Calculated properties

## La2BiO2 (space group I4/mmm), Ag substituting for Bi, 1 in 5
HSE06 hybrid DFT results
substitution energy: 1.27 eV

## CuHg2GaTe2S2 (space group C2)
LAK results
remark: doubtful: it includes the strain energy of another functional's geometry
enthalpy of formation: -0.28 eV atom⁻¹

## Mg4AuCu (space group I422), Mn on the Cu site, 1 out of 4
DFT-LDA results
remark: doubtful: it includes the strain energy of another functional's geometry
substitution energy: 1.67 eV

## MgCu2SiS4 (space group I-42m), (100) surface, 10.8 Å film
HSE06 hybrid DFT results
surface energy per unit area: 0.97 J/m²

## lead metastannate (space group R-3c)
r2SCAN meta-GGA results
lattice parameter along the a axis: 5.776 Å
unit-cell edge length c: 14.01 Å

## SrY2F8(001) (space group C2), slab thickness = 10.3 Å
HSE06 hybrid DFT results
⟨dNN⟩: 2.214 Å
slab thickness between the outermost nuclei: 9.913 Å
shortest nearest-neighbor distance: 2.100 Å

## Au12CuIn3 (space group P4/mmm), Pb on the In site (site 1 of 2), 1 out of 6
HSE06 hybrid DFT results
substitution energy: 0.99 eV

## Cd3ZnO4 (space group Pmn21), Au substituting for Zn, 1 in 4
HLE17 results
total spin magnetic moment of the cell: 0.997 Bohr magnetons
maximum site-projected spin moment: 0.305 Bohr magnetons

## CoPtCu2 (space group I4/mmm)
PBEsol+DMFT results
largest persistent d-electron local moment in the paramagnet: 1.659 Bohr magnetons
maximum instantaneous local moment of a d shell: 1.876 Bohr magnetons

## MgAg2SiS4(100) (space group I-42m), slab thickness = 5.5 Å
DFT (PBEsol) results
electron affinity χ: 3.38 eV

## CaCo2B2N(100) (space group I4/mmm), slab thickness = 5.1 Å
PBEsol+DMFT results
largest persistent d-electron local moment in the paramagnet: 0.503 Bohr magnetons
maximum instantaneous local moment of a d shell: 1.471 Bohr magnetons
quasi-particle mass in units of the bare band mass: 1.828

## Zr4SnC2Se(11-20) (space group P-6m2), slab thickness = 5.1 Å
HSE03 results
calculated band gap: 0.00 eV

## sodium nickel oxide(010) (space group P2_1/c), slab thickness = 7.5 Å
DFT (PBEsol) results
net magnetization: 0.24 Bohr magnetons per atom

## Sc4BBi2 (space group I4/mmm), (001) surface, 7.5 Å film
DFT (PBEsol) results
surface energy per unit area: 0.58 J/m²

## CaMg3La2Pt4 (space group C222)
DFT (PBEsol) results
volume per atom: 21.7 A^3/atom

## Al2O3 (space group Pbcn), H substituting for O (site 1 of 2), 1 in 24
DFT-LDA results
calculated maximum gap around the Fermi energy: 4.783 eV
calculated HOMO-LUMO gap: 0.226 eV
expt.: undoped Al2O3 (hR10, R-3c): band gap = 8.7 eV (ceramic, >99% purity)

## In2GaN3 (space group P31m), neutral In-on-Ga antisite, 36-atom cell
HSE12s results
calculated maximum gap around the Fermi energy: 1.330 eV
calculated HOMO-LUMO gap: 1.330 eV

## Mo8Ga40Ge (space group R-3), neutral interstitial B, supercell size: 49 atoms, reference: pure elements
MACE-MPA-0 (machine-learned potential) results
E_f: 1.23 eV

## chalcopyrite copper gallium sulfide
HISS results
calculated maximum gap around the Fermi energy: 2.725 eV
calculated HOMO-LUMO gap: 2.725 eV
expt.: band gap = 2.5 eV (10 K, free-exciton photoluminescence)

## SrNi2V2O8 (space group R-3), neutral Ni vacancy, 52 atoms per supercell
HISS results
calculated maximum gap around the Fermi energy: 3.162 eV
calculated HOMO-LUMO gap: 0.072 eV
total spin magnetic moment of the cell: 0.000 Bohr magnetons
maximum site-projected spin moment: 1.751 Bohr magnetons

## Ga2S2Te (space group I4_1md), Sb on the S site, 1 out of 12
DFT-LDA results
calculated maximum gap around the Fermi energy: 1.258 eV
calculated HOMO-LUMO gap: 0.000 eV

## Ca2HgSn(110) (space group Fm-3m), slab thickness = 13.3 Å
r2SCAN meta-GGA results
⟨dNN⟩: 3.261 Å
slab thickness between the outermost nuclei: 10.79 Å
shortest nearest-neighbor distance: 3.212 Å

## Ga2PBi (space group I-42d), neutral P-on-Bi antisite defect, supercell size: 32 atoms, reference: pure elements
HSE06 hybrid DFT results
remark: doubtful: it includes the strain energy of another functional's geometry
E_f: -0.52 eV

## CoAuSn4 (space group P4/mmm)
DFT (PBEsol) results
N(E) within ~0.2 eV of EF: 0.469 states/eV per atom
polycrystalline shear modulus in the Voigt-Reuss-Hill approximation: 24.77 GPa
isotropic Young's modulus in the Voigt–Reuss–Hill (VRH) scheme: 68.00 GPa
elastic tensor component C11: 125.0 GPa
elastic tensor component C12: 78.33 GPa
elastic tensor component C13: 66.80 GPa

## InGaPSb(100) (space group Pmm2), slab thickness = 6.3 Å
DFT (PBEsol) results
surface energy per unit area: 0.54 J/m²

## RhCoCuAl3 (space group C2), Au on the Rh site, 1 out of 4
SevenNet-l3i5 (machine-learned potential) results
substitution energy: 1.87 eV

## barium yttrium oxide (space group Fd-3m)
HSE06 hybrid DFT results
B0: 113 GPa

## HfTi3Cu2 (space group P4mm), (110) surface, 8.4 Å film
r2SCAN+SOC results
E_vac − EF: 4.03 eV

## K2NaNbO4 (space group I-4), (100) surface, 14.3 Å film
r2SCAN meta-GGA results
IP: 5.76 eV

## PtNi3 (space group I4/mmm), (100) surface, 3.6 Å film
r2SCAN+rVV10 results
net magnetization: 0.74 Bohr magnetons per atom

## geikielite (MgTiO3) (space group R-3), Ag substituting for Mg, 1 in 8
r2SCAN meta-GGA results
substitution energy: 6.90 eV

## Ga4BP5 (space group R3m), neutral P vacancy (site 1 of 5), 40 atoms per supercell
r2SCAN meta-GGA results
average displacement of first-nearest-neighbor atoms away from the defect site: 0.725 Å
max. displacement of host atoms: 0.994 Å